Calculated properties

Formula, Space group, Case, Functional, Remark, Highest zone-center phonon frequency [cm-1], experiment
Al8P3As5, "Pm, no. 6", uniaxial strain ∥ [001]: -1.2%, DFT (PBEsol), without LO-TO splitting, 440, -
wurtzite SiGe, "P6_3mc, no. 186", "-4.5% uniaxial deformation along [11-20], cell otherwise fixed", vdW-DF-C09, without LO-TO splitting, 427, "Si0.5Ge0.5 (diamond-type random alloy, Fd-3m): highest zone-centre phonon = 490 cm⁻¹ (film, 300 K, Raman scattering)"
LaAlSi, "I4_1md, no. 109", +2% (001) biaxial strain, PBE+D3, without LO-TO splitting, 436, "unstrained LaAlSi (body-centered tetragonal, LaPtGe-type, I41md): highest zone-centre phonon = 422 cm⁻¹ (single crystal, 300 K, polarized Raman spectroscopy)"
NaLaZr2O6, "P4/mmm, no. 123", -, DFT (PBE), without LO-TO splitting, 745, -
sodium indium tungstate, "P2, no. 3", -, PET-OMAD-S+D3(BJ) (machine-learned potential), without LO-TO splitting, 904, -
ThNi2H2, "P6/mmm, no. 191", -, SevenNet-0 (machine-learned potential), without LO-TO splitting, 777, -
InGaPAs, "R3m, no. 160", +0.5% (0001) biaxial strain, DFT (PBEsol), without LO-TO splitting, 314, -
HScO2, Pmn21, -, DFT (PBEsol), without LO-TO splitting, 2640, -
YGaO3, "R-3c, no. 167", -, DFT (PBE), without LO-TO splitting, 671, -
Cd2SSe, "P3m1, no. 156", "biaxially strained by +2.25% in the (0001) plane, cell otherwise fixed", Stillinger-Weber (force field), without LO-TO splitting, 350, -
BaFBr, "F-43m, no. 216", P = 4 GPa, SevenNet-0+D3(BJ) (machine-learned potential), without LO-TO splitting, 167, -
Na3Hg, "Fm-3m, no. 225", -, DFT-LDA, without LO-TO splitting, 185, -
HgZnTe2, "P3m1, no. 156", -, DFT (PBEsol), without LO-TO splitting, 172, -
SnGeSi4N8, Pm, -, MACE-MPA-0 (machine-learned potential), without LO-TO splitting, 971, -
Sr2CaTi2O7, "I4mm, no. 107", -, DFT (PBE), without LO-TO splitting, 686, -
Ba2PbHfO6, "Fm-3m, no. 225", fixed Ba2PbTiO6 cell, MACE-MPA-0 (machine-learned potential), without LO-TO splitting, 789, -
Ge2SSe, R-3m, -, DFT (PBEsol), without LO-TO splitting, 198, -
CoCu, R-3m, -, SevenNet-l3i5 (machine-learned potential), without LO-TO splitting, 295, -
InGa2PAs2, "P3m1, no. 156", -, GFN1-xTB (tight binding), without LO-TO splitting, 332, -
molybdenum phosphide, "P-6m2, no. 187", -, CHGNet 0.3.0 (machine-learned potential), without LO-TO splitting, 271, "highest zone-centre phonon = 409 cm⁻¹ (single crystal, Raman at room temperature)"
Cd2Sn2S3Te, "Pmmm, no. 47", -, PET-OMat-S (machine-learned potential), without LO-TO splitting, 216, -
Y2CN, "R-3m, no. 166", -, DFT (PBE), without LO-TO splitting, 527, -
Ti7V, "P-6m2, no. 187", -, MACE-MPA-0 (machine-learned potential), without LO-TO splitting, 172, -
rock-salt sodium iodide, -, -, PBE+D3, without LO-TO splitting, 125, "NaI (Fm-3m): highest zone-centre phonon = 115 cm⁻¹ (film, far-infrared transmission)"
Cd3SSe2, "I-4m2, no. 119", -, PET-OMat-S (machine-learned potential), without LO-TO splitting, 242, -
Al2PN, P-4m2, -, DFT (PBE), without LO-TO splitting, 508, -
silica, "P6_322, no. 182", P = 4 GPa, non-SCC DFTB (tight binding), without LO-TO splitting, 1283, SiO2 (P42/mnm) at ambient pressure: highest zone-centre phonon = 966.2 cm⁻¹ (Raman)
Ta3GeO8, "I-42m, no. 121", -, MACE-MPA-0 (machine-learned potential), without LO-TO splitting, 729, -
Al3PAs2, I-4m2, -, LAK, without LO-TO splitting, 438, -
Al4AsP3, "P-43m, no. 215", -, DFT (PBEsol), without LO-TO splitting, 423, -
lanthanum tritelluride, -, "2D form, fixed ThTe3 cell", PET-OMat-S (machine-learned potential), without LO-TO splitting, 151, -
chalcopyrite zinc tin arsenide, -, -, PET-MAD-S 1.6 (machine-learned potential), without LO-TO splitting, 236, -